Computed values

[MACE-MPA-0 (machine-learned potential)] Fe3Co4PtPd4 [Pmm2], (010) plane strained biaxially by -1.5%: volume per atom = 13.2 Å3/atom
[DFT (LDA)] VTaO2Se2 [Cmmm]: magnetic moment = 0.00 μB/atom
[revPBE] InVP2Cl2 [Pm]: max. atomic spin moment ms = 1.720 μ_B
[TPSS] HfTeF2 [P4/mmm], (001) plane strained biaxially by +1%: volume per atom = 24.1 Å3/atom
[PET-OMat-S (machine-learned potential)] Au3Zn [Pm-3m]: volume per atom = 17.2 Å3/atom; vs experimental value: Au3Zn (Cmce): volume 16.26 Å³/atom (diffraction)
[GFN1-xTB (tight binding)] VTiCN [R3m], uniaxial strain ε = -0.5% along [0001]: strain energy per atom = 0.213 meV per atom, stress along the uniaxial loading direction (positive for tension) = -1.359 GPa
[DFT-PBE] ZrTiMoN3 [P3m1] (remark: doubtful: it includes the strain energy of another functional's geometry): formation enthalpy = -1.22 eV per atom
[GFN1-xTB (tight binding)] wurtzite AlAs [P6_3mc], with the lattice vectors of GaAs (remark: without LO-TO splitting): highest optical phonon frequency at Γ = 294 cm^-1; vs experimental value: unstrained AlAs (zinc blende, F-43m): highest zone-centre phonon 363 cm⁻¹ (Raman)